First-principles data

RPBE predicts that MgHfS$_{3}$ (#99) has a computed band gap of 0.67 eV. PBE0@PBE gives GeSiO$_{4}$ (#14) a computed band gap of 5.73 eV. LAK gives ε-Ag2V4O11 (C2/m) a computed band gap of 0.96 eV. Experiment gives Ag2V4O11 (C2/m) a band gap of 2.1 eV (nanostructure, UV-vis absorption). PW91 predicts that Ge5Si9 (Cm) (+1.2% shear strain between [001] and [010]) has a computed band gap of 0.53 eV. HSEsol gives TeCrO₆ (Pm) a computed band gap of 2.28 eV. DFT-PBE predicts that HfZr2TiN4 (Pmm2) (+2% uniaxial strain along [100]) has a computed band gap of 0.00 eV. r2SCAN+D3(BJ) predicts that LaLuAl$_{2}$O$_{6}$ (#121) (pressurized to 6 GPa) has a computed band gap of 4.37 eV. vdW-DF-cx predicts that MgZnO2 (R-3m) has a computed band gap of 2.65 eV. Measurements on Mg0.5Zn0.5O (alloy) find a band gap of 4.5 eV (film, metastable solid solution). DFT-r2SCAN predicts that BaSrPd$_{4}$As$_{4}$ (#12) has a computed band gap of 0.00 eV. DFT-PBE predicts that Mn2Fe3Ni5 (P2/m) (-1.5% biaxial strain in the (001) plane) has a computed band gap of 0.00 eV. DFT-HSE06 gives InTaAs$_{2}$Cl$_{2}$ (#6) (under biaxial strain of +1.6% in the (001) plane, other dimensions fixed) a computed band gap of 0.00 eV. HSEsol gives TiSnSi$_{2}$O$_{8}$ (#143) (pressurized to 3 GPa) a computed band gap of 5.42 eV.